Computed values

When Tl2SnS3 (C2/m) is measured, the band gap is 1.44 eV (monoclinic). When Tl2SnS3 (C2/m) (on the r2SCAN+rVV10 structure) is calculated with DD-RSH-CAM with spin-orbit coupling, the calculated minimum direct energy gap is 1.62 eV.
When InF3 (R-3c) is measured, the band gap is 8.2 eV. We ran B3LYP on rhombohedral InF3 (R-3c) and found that its calculated minimum direct energy gap is 6.34 eV.
Experiment gives NdFeO3 (Pnma) an optical gap of 2.06 eV (orthorhombic). We ran LC-ωPBE on neodymium orthoferrite (NdFeO3) (on the r2SCAN+U structure) (remark: 4f levels left out) and found that its calculated minimum direct energy gap is 8.88 eV.
In experiments on SnTe (Fm-3m), the band gap is 0.3 eV (0 K). When NaCl-type SnTe (on the r2SCAN+rVV10 structure) is calculated with GLLB-SC, the calculated minimum direct energy gap is 0.08 eV.
We ran G0W0@r2SCAN, plus r2SCAN's shift by spin-orbit coupling on cubic CsPbCl3 (Pm-3m) (on the r2SCAN+rVV10 structure) and found that its calculated minimum direct energy gap is 2.51 eV.
In the lab, ThO2 (Fm-3m) shows a band gap of 5.4 eV (fluorite (cubic), single crystal, spectroscopic ellipsometry). When ThO2 (Fm-3m) is calculated with PBE0, the calculated minimum direct energy gap is 6.98 eV.
When CuBr (F-43m) is measured, the band gap is 2.94 eV (298 K). When gamma-CuBr (F-43m) is calculated with HSE06+D3, the calculated minimum direct energy gap is 2.22 eV.
When ZnGeP2 (I-42d) is measured, the smallest direct gap is 2.37 eV (chalcopyrite, 300 K, A transition, pseudodirect material). When chalcopyrite ZnGeP2 (on the r2SCAN structure) is calculated with r2SCAN0, the calculated minimum direct energy gap is 2.82 eV.
When layered Cs3Sb2I9 is calculated with AM05, the calculated minimum direct energy gap is 1.54 eV.
Measurements on Cu2CdGeS4 (Pmn21) find a band gap of 2.04 eV (powder, external quantum efficiency edge). When wurtzite-stannite Cu2CdGeS4 (on the r2SCAN structure) is calculated with HSE06 with spin-orbit coupling, the calculated minimum direct energy gap is 1.67 eV.
When tetragonal K2ZnSn2Se6 (P4/ncc) is calculated with HSE06+D3, the calculated minimum direct energy gap is 2.60 eV.
We ran r2SCAN+D3 on rhombohedral Ba3Cr2O8 (R-3m) and found that its calculated minimum direct energy gap is 0.17 eV.
Experiment gives Na3PS4 (P-421c) a band gap of 4.05 eV (powder, UV-vis diffuse reflectance). We ran HSEsol on tetragonal Na3PS4 and found that its calculated minimum direct energy gap is 3.31 eV.
In experiments on CsI (Pm-3m), the band gap is 6.2 eV. We ran r2SCAN+D3 on CsCl-type CsI (Pm-3m) and found that its calculated minimum direct energy gap is 4.71 eV.
We ran r2SCANh on cotunnite-type CaH2 and found that its calculated minimum direct energy gap is 4.91 eV.
As measured, Li(H2SeO3)(HSeO3) (Pc) has an optical gap of 4.9 eV (single crystal, 298 K, approximate value, optical absorption edge). We ran hybrid DFT (HSE06) on monoclinic Li(H2SeO3)(HSeO3) (Pc) (on the r2SCAN structure) and found that its calculated minimum direct energy gap is 5.95 eV.